We ran GGA-PBEsol on GaNbO₄ (F-43m, #216) and found that its min. optical phonon freq. at Γ (imag. as negative) is 24.67 cm⁻¹, its average high-frequency dielectric constant is 2.443, its isotropically averaged refractive index n(λ → ∞) is 1.563 and its birefringence n_∥ − n_⊥ relative to the optic axis is 0.000.

When La₃BiS₃ (C2/m, #12) is calculated with AM05 (remark: doubtful: it includes the strain energy of another functional's geometry), the E_f is -1.74 eV atom⁻¹.

When Ga₃AlN₂P₂ (Cmm2, #35) is calculated with GGA-PBEsol, the B_0 is 120 GPa.

We ran r2SCAN meta-GGA on Ti₄AsSbBi₂ (P2/m, #10) and found that its average nearest-neighbor distance at the 6-coordinate Ti site is 2.792 angstrom.

Experimentally, Zn2SiO4 (willemite, R-3) has a band gap of 5.4 eV. When Zn2SiO4 (I-42m) is calculated with AM05+U, the calculated band gap E_g is 3.55 eV.

When RbZnP (P-6m2, #187) is calculated with TASK, the conduction-band effective mass is 0.65 m_0.

In the lab, GaP (P63mc) shows a band gap of 2.19 eV (nanostructure, film, 10 K, photoluminescence excitation). We ran MS1 on wurtzite GaP (ε_[11-20] = -0.8%, uniaxial) and found that its calculated minimum direct band gap is 1.852 eV.

When Bi₂Se₃ (P2₁/m, #11) (-4.5% (100) biaxial strain, out-of-plane dimension fixed) is calculated with GGA-PBEsol, the E(ε) − E(0) is 32.37 meV per atom and the mean biaxial stress (tension positive) is -4.210 GPa.